Q: What does PBEsol give for W$_{2}$Ru$_{2}$CN (Pm)?
A: The volume per atom is 11.5 Å³/atom.

Q: What does GFN1-xTB (tight binding) give for AlB$_{5}$N$_{6}$ (P3m1) (+1.5% biaxial strain in the (0001) plane)?
A: The volume per atom is 6.9 Å³/atom.

Q: What does vdW-DF2 give for LaIn$_{2}$Al (P4/mmm)?
A: The volume per atom is 28.7 Å³/atom.

Task: estimate the r2SCAN result for Cs3Rb5S4 (Pm).
Answer: volume per atom 37.7 Å³/atom

In experiments on Al4C3 (R-3m), the volume is 11.42 Å³/atom (diffraction).
Task: estimate the PBEsol result for rhombohedral Al$_{4}$C$_{3}$.
Answer: volume per atom 11.5 Å³/atom

Q: What does r2SCAN give for LiCd$_{2}$AlSe$_{4}$ (I$\bar{4}$)?
A: The volume per atom is 25.7 Å³/atom.

Task: estimate the PET-OMat-S (machine-learned potential) result for Ga$_{3}$Al$_{2}$BAs$_{6}$ (P3m1).
Answer: volume per atom 22.1 Å³/atom

Task: estimate the r2SCAN result for NaCaLuH6 (P-6) (-0.5% biaxial strain in the (0001) plane).
Answer: volume per atom 10.7 Å³/atom

Task: estimate the HSE06 result for V$_{5}$Mg (Cmmm).
Answer: volume per atom 14.1 Å³/atom

Q: What does HSE06 give for Ti$_{6}$AlInN$_{2}$ (Fm$\bar{3}$m)?
A: The volume per atom is 14.1 Å³/atom.

Q: What does HSE06 give for ZnSnBi$_{2}$ (I$\bar{4}$2d) (+1.5% uniaxial strain along [001])?
A: The volume per atom is 35.0 Å³/atom.

Task: estimate the HISS result for MgCdSSe (P6$_{3}$mc).
Answer: volume per atom 25.5 Å³/atom